Calculated properties

HSE06 gives RhLiCu4 [F-43m] an energy of formation of 0.04 eV/atom.

PBEsol gives YLaInSn [F-43m] a volume of 27.6 Å³/atom.

HSE06 predicts that Be2CdHgSe4 [I-4] has an energy of formation of -0.71 eV/atom.

r²SCAN+rVV10 predicts that PbAt2 [P63mc] (+2.4% strain applied along the [11-20] axis) has a volume of 44.9 Å³/atom.

HSEsol predicts that W6SiAs [Pm-3] (fixed V6SiAs cell) has a computed band gap of 0.00 eV.

DD-r²SCANH gives Ba2SnPbO6 [C2/m] (+2% strain applied along the [100] axis) a computed smallest direct gap of 1.781 eV.

r2SCAN predicts that Y3AlO [Pm-3m] has a volume of 21.0 Å³/atom.

PBEsol predicts that AuInGe [F-43m] has an energy of formation of 0.09 eV/atom.

PET-OMat-S (machine-learned potential) gives Sr2AuSb [P4/mmm] an elastic Debye temperature of 183.5 K.

r2SCAN predicts that VTiCN [R3m] (at 7.5 GPa) (remark: without LO-TO splitting) has a top optical phonon of 738 cm-1.

PET-OMat-S (machine-learned potential) gives Ti2Mo2Rh [I4/mmm] a volume of 15.5 Å³/atom.

PBEsol gives Ru4Al3Ge [Im-3m] a computed band gap of 0.00 eV.

PBEsol predicts that La2Mn2O3S2 [I4/mmm] has an energy of formation of -2.21 eV/atom.

PBEsol gives Sr2Ta2O7 [Cmcm] (at 20 GPa) a volume of 12.0 Å³/atom. In the lab, Sr2Ta2O7 (Cmc21) at ambient pressure shows a volume of 13.84 Å³/atom (diffraction).

MS2 predicts that TaTiVN3 [P3] has a density of states within about 0.4 eV of the Fermi level of 0.291 states/eV per atom.

r²SCAN+D4 predicts that hexagonal InGaO3 [P63/mmc] (-0.75% uniaxial strain along [11-20]) (remark: without LO-TO splitting) has a top optical phonon of 681 cm-1.